At the PBEsol level, the (100) face of AgCu2PSe4 [I-42m, tetragonal] (14.3 Å thick) shows a CBM depth below vacuum of 4.45 eV.
According to BEEF-vdW, a neutral Hf vacancy in Hf2Zr2C3O [R-3m] (32-atom cell) has a N(E) within ~0.4 eV of E_F of 0.183 states/eV per atom.
According to r2SCAN, the (11-20) face of ordered LaPtSb0.5P0.5 [P3m1, trigonal] (6.6 Å thick) has an ionization potential (IP) of 3.80 eV.
At the r2SCAN level, Mo-site Bi (next to 6 S) in Mo3NbS7Se [Pm, monoclinic] (1/6 substitution) shows a N(E) within ~0.4 eV of E_F of 0.186 states/eV per atom.
At the PBEsol+DMFT level, the neutral O interstitial in As2Cr [Pnn2, orthorhombic] (36 atoms/cell) shows a max. long-lived d moment (PM state) of 2.762 μ_B and a max. instantaneous d moment of 3.100 μ_B.
At the r2SCAN+D3(BJ) level, Hf2Ta2S3Se5 [Pm] shows an avg. interlayer spacing of 6.124 angstrom.
At the vdW-DF-C09 level, a neutral Nb-on-Mo antisite (next to 6 Se) in a sheet of NbMo4SSe9 (30-atom cell) (remark: doubtful) shows a WF of 5.61 eV.
According to HSE06, Si-site Ga (3-fold site) in PtSi2Zr [Cmcm, orthorhombic] (1/36 substitution) has a N(E) within ~0.4 eV of E_F of 0.196 states/eV per atom.
At the r2SCAN level, Ni2PdV4 [Cmmm, orthorhombic] shows a volume per atom of 12.7 Å³/atom.
According to MACE-MPA-0 (machine-learned potential), C2MoU [Pnma, orthorhombic] has a volume per atom of 12.6 Å³/atom. Measurements on it find a volume of 12.54 Å³/atom (diffraction).
According to mBEEF, Ti substituting for Sc (12-fold site) in Sc5Pd4Si6 [C2/m] (1 in 10) has a N(E) within ~0.4 eV of E_F of 0.309 states/eV per atom.
At the HSE06 level, Na-site Rb in ordered KNaSe0.5Te0.5 [P4mm, tetragonal] (1/8 substitution) shows a calculated largest eigenvalue gap in the neighborhood of the Fermi level of 2.566 eV and a calculated electronic gap between occupied and empty levels of 2.566 eV.
According to EV93, the (11-20) face of CSScY [R3m, rhombohedral] (5.3 Å thick) has an ionization potential (IP) of 2.86 eV.
According to r2SCAN, a (110) thin film of CuLa3O6 (roughly 10 angstroms thick, using the ordered phase's crystallographic axes) has a CBM depth below vacuum of 4.43 eV.
According to r2SCAN, a neutral P-on-As antisite defect (site 2 of 4) in ordered In0.4Al0.6P0.2As0.8 [P1, triclinic] (30 atoms/cell) has a calculated largest eigenvalue gap in the neighborhood of the Fermi level of 1.630 eV and a calculated electronic gap between occupied and empty levels of 1.630 eV.
At the r2SCAN level, BaFe2O9PbSr2 [P-3m1, trigonal] (remark: doubtful: the cell and its end members may not have kept one structure) shows an excess enthalpy over a mechanical mixture of P-3m1 Ba3Fe2PbO9 and P-3m1 Sr3Fe2PbO9 of 8.412 meV/atom.
According to r2SCAN, the (100) face of AuCs3Ge4 [Pmmn, orthorhombic] (10.7 Å thick) has an ionization potential (IP) of 2.51 eV.
According to BLYP, the (100) face of MgPb2Se5Sn2 [Imm2, orthorhombic] (8.3 Å thick) has a calculated lowest direct band-gap energy E_dir of 1.148 eV.
At the SOGGA level, Cu substituting for Mn in TiMn2Al [P4/mmm] (1 in 16) shows a N(E) within ~0.4 eV of E_F of 0.713 states/eV per atom, a spin polarization P close to the Fermi level of -51.50 %, a net spin magnetisation per cell of 19.83 μ_B and a maximum atom-resolved spin moment of 1.847 μ_B.
According to optB86b-vdW, the (100) face of GaIrSc [Pnma, orthorhombic] (9.5 Å thick) (remark: doubtful: it includes the strain energy of another functional's geometry) has an E_surf of 1.70 J m⁻².
According to HSE06, Cl substituting for Se in CdHg2S2Se [Cmc21] (1 in 6) (remark: doubtful: it includes the strain energy of another functional's geometry) has a ΔE_sub of 0.14 eV.
According to PET-OMAD-S+D3(BJ) (machine-learned potential), Mg2GaSbN4 [Pmc21] has a heat of formation of -0.52 eV/atom.
At the r2SCAN+D3(BJ)-ATM level, the (100) face of CaPd2Zn2 [I4/mmm, tetragonal] (6.1 Å thick) (remark: doubtful) shows a N(E) within ~0.2 eV of E_F of 0.372 states/eV per atom.
At the r2SCAN level, In-site Mg in InPd2Yb2 [P4/mbm, tetragonal] (1/6 substitution) (remark: doubtful) shows a ΔE_sub of 0.54 eV.
According to PBEsol, a neutral vacant Nb site in Nb3Ni [Pm-3n, cubic] (supercell of 32 atoms, under nickel-rich conditions) has a formation enthalpy of 2.37 eV.
According to PBEsol, Sr-site La (next to 6 As and 6 Cu) in As4Cu2Fe2Sr3 [P-3m1, trigonal] (1/9 substitution) has an a of 4.085 angstrom, a lattice constant c of 15.61 angstrom, an average distance from the dopant site to its 12 nearest neighbors of 3.175 angstrom and a change in average atomic volume of -0.516 %.
According to PBEsol, HfPd3 [R-3m, rhombohedral] has a volume per atom of 15.5 Å³/atom. In experiments on HfPd3 (P63/mmc), the volume is 15.57 Å³/atom (diffraction).
According to PET-OMAD-S (machine-learned potential), ordered In0.5Al0.5P0.5Sb0.5 [P3m1, trigonal] has an elastic stiffness coefficient c44 of 22.32 GPa, a Poisson's ratio (Voigt–Reuss–Hill average) of 0.315, a Vickers hardness H_V from an empirical formula of 3.603 GPa, an aggregate compressional wave velocity V_P of 4.414 km/s, an isotropic aggregate V_S of 2.295 km/s and a Debye temperature (elastic) of 254.9 K.
According to LDA, the (100) surface of SrZn2Ge2 [P4/nmm] (8.7 Å film) (remark: doubtful: it includes the strain energy of another functional's geometry) has an E_surf of 0.94 J m⁻².
At the HSE12s level, the (110) face of carbon nitride imide (HC2N3) (3.9 Å thick) shows a calculated lowest direct band-gap energy E_dir of 4.341 eV.
At the r2SCAN level, TaNb5B8 [C2] shows an avg. distance from Ta to its 7 NNs of 2.412 angstrom and an avg. distance from Nb to its 7 NNs of 2.429 angstrom.
At the r2SCAN level, a neutral C interstitial in Cu3Si [C2/m] (32-atom cell) shows a N(E) within ~0.4 eV of E_F of 0.257 states/eV per atom.